First-principles data

GeHfMg2O6 in Cc, monoclinic by DFT-PBE → V/N 13.2 A^3/atom
Ta3CN2 in Imm2, +1% biaxial strain in the (001) plane by DFT-PBEsol → calculated band gap 0.00 eV
β-N4Si3 by DFT (r2SCAN) → V/N 10.4 A^3/atom [experiment: volume 10.39 Å³/atom (150 K, diffraction)]
AuFe3 in Pm-3m, cubic by DFT (r2SCAN) (remark: without LO-TO splitting) → top zone-centre optical mode 255 cm-1
AgORb in I4/mmm, tetragonal, -0.5% biaxial strain in the (001) plane by DFT-PBE → V/N 25.6 A^3/atom [experiment: unstrained AgORb (I4/mmm): volume 23.74 Å³/atom (diffraction)]
CrF3 in R-3c, rhombohedral, no spin by rSCAN (remark: doubtful: it includes the strain energy of another functional's geometry) → ΔE vs. ferromagnetic start 2600 meV per Cr atom
ordered Cd0.2Zn0.8S in R3m, rhombohedral, -2.4% biaxial strain in the (10-10) plane by MACE-MPA-0 (machine-learned potential) → ΔE vs. the undeformed cell 8.925 meV atom⁻¹, mean in-plane stress σ∥ (positive = tensile) -2.820 GPa
wurtzite InSb by DFT-PBEsol (remark: without LO-TO splitting) → top zone-centre optical mode 177 cm-1 [experiment: InSb (zinc blende, F-43m): highest zone-centre phonon 180 cm⁻¹ (Raman spectroscopy)]
CrFeNi2P2 in P-62m, hexagonal by DFT-PBE → formation energy from the elements -0.50 eV atom⁻¹
K2NbO6Ta in P4/mmm, tetragonal by SevenNet-0 (machine-learned potential) → Hill-averaged shear modulus GH 106.8 GPa, VRH Young's modulus 266.4 GPa, relative energy vs. the Pmm2 polymorph 2.74 meV atom⁻¹, νH 0.248, polycrystalline longitudinal sound velocity 7.523 km s⁻¹, transverse sound velocity vt of the polycrystalline aggregate 4.357 km s⁻¹
Sr2MoWO8 in I-4 by PET-MAD-S 1.6 (machine-learned potential) → Hill-averaged shear modulus GH 33.25 GPa, VRH Young's modulus 86.84 GPa, single-crystal elastic constant C11 123.0 GPa, single-crystal elastic constant C12 65.17 GPa, single-crystal elastic constant C13 48.86 GPa, single-crystal elastic constant C33 105.2 GPa
Pt3S2Se3Te, two-dimensional structure, +2% biaxial strain in its plane by MACE-MPA-0 (machine-learned potential) → ΔE vs. the undeformed cell 8.052 meV atom⁻¹, mean in-plane stress (σxx + σyy)/2 (negative in compression) 1.593 N/m
SeTe in P3221, trigonal, +1.6% biaxial strain in the (0001) plane by PET-OMat-S+D3(BJ) (machine-learned potential) (remark: without LO-TO splitting) → top zone-centre optical mode 179 cm-1
NbS5Ta in Cm, monoclinic by DFT (LDA) → calculated min. direct gap 0.720 eV
Cd5F5LiO3 in R3m, rhombohedral by HSE06@PBE → calculated band gap 2.29 eV
CoNiAl in Cm, -2% biaxial strain in the (001) plane by DFT (LDA) → calculated band gap 0.00 eV
MgCo3O4 in Amm2 by rigid-ion Morse (force field) (remark: not the ground state) → compression modulus 107 GPa
WMoCo6 in P-6m2 by DFT (LDA) → magnetic moment 0.15 Bohr magnetons per atom
CaO6PbTi2 in P4mm, tetragonal by MACE-MPA-0 (machine-learned potential) → V/N 13.7 A^3/atom
Hf3N6Nb2Zr in P3m1, trigonal by DFT-PBE → formation energy from the elements -1.50 eV atom⁻¹
GaInO3 in R32, rhombohedral by DFT-PBEsol → V/N 11.2 A^3/atom [experiment: GaInO3 (P63/mmc): volume 11.42 Å³/atom (diffraction)]
MnN2V in R-3m, rhombohedral by DFT (r2SCAN) → magnetic moment 1.11 Bohr magnetons per atom
GeNNaO in Pca21, orthorhombic, +1.5% shear strain between [001] and [010] by DFT-PBEsol (remark: doubtful) → distance from germanium to the closest atom in its first coordination shell 1.751 Å
HgIn2Te4 in Fmm2 by DFT (r2SCAN) → total energy with respect to the I-4-ordered phase 1.317 meV atom⁻¹